## TiGe₂O₆ in #5, under uniaxial strain of +3% in the [001] direction
optB88-vdW results
remark: doubtful
hole conductivity effective mass (directional harmonic mean): 4.726 m0

## Hf₂Ti₂C₃N in #160, under uniaxial strain of -1.6% in the [11̄00] direction
GGA-PBE results
mean transverse strain ε_trans: 0.332 %

## SrHfZn₂ in #123, under uniaxial strain of -1% in the [001] direction
SevenNet-0 (machine-learned potential) results
average volume per atom: 23.1 Å3/atom

## WIn₂B₂ in #44, in the WAl₂B₂ lattice
GGA-PBEsol results
average nearest-neighbor distance: 1.996 Å
average nearest-neighbor distance at the 7-coordinate In site: 2.461 Å

## Na4RuIrO6 in C2, at 4 GPa
GGA-PBEsol results
max. atomic spin moment ms: 1.151 μB

## cadmium dichloride in #166, +3% shear, axes [11̄00] and [0001]
optB88-vdW results
wavenumber of the lowest-lying optical phonon at the Brillouin zone centre (negative if imaginary): 127.0 cm⁻¹

## Ba₃Pb₂ in #96
GGA-PBEsol results
remark: doubtful: the gap is so narrow that the bands may be inverted
hole conductivity effective mass (directional harmonic mean): 0.742 m0

## LuGa₂AlO₆ in #8
PBE+D3(BJ) results
remark: doubtful: it includes the strain energy of another functional's geometry
formation energy from the elements: -2.60 eV/atom

## Al4HfZrC5 in R3m, +2% biaxial strain in the (0001) plane
r²SCAN results
DOS within ~0.4 eV of EF: 0.143 states/eV per atom
strain energy per atom: 13.86 meV per atom
half-trace of the in-plane stress tensor (compression negative): 9.092 GPa

## WMoSe4, sheet, +0.75% uniaxial strain in its plane, at right angles to a shortest lattice vector
MACE-MPA-0 (machine-learned potential) results
wavenumber of the lowest-lying optical phonon at the Brillouin zone centre (negative if imaginary): 101.8 cm⁻¹

## tin(II) oxide in #36
SevenNet-0 (machine-learned potential) results
remark: doubtful: it includes the strain energy of another functional's geometry
formation energy from the elements: -1.20 eV/atom
experiment: SnO (P4/nmm): formation enthalpy = -280.7 kJ/mol (298 K)

## magnesium tin nitride in #187
PET-OMat-S (machine-learned potential) results
formation energy from the elements: -0.24 eV/atom

## Rb₂ScAgBr₆ in #225, +4.5% biaxial (111) strain at constant perpendicular cell length
GGA-PBE results
remark: doubtful
hole conductivity effective mass (directional harmonic mean): 0.776 m0

## 3C-carborundum
GGA-PBEsol results
B0: 221 GPa
experiment: bulk modulus = 224 GPa (β (cubic))

## layered lithium niobite, (0001) plane strained biaxially by +1%
WC results
average volume per atom: 9.7 Å3/atom
experiment: unstrained LiNbO2 (P63/mmc): volume = 9.66 Å³/atom (diffraction)

## CoNi2Cu in R3m, -1.2% uniaxial strain along [11-20]
GGA-PBE results
net magnetic moment μ: 0.68 μB per atom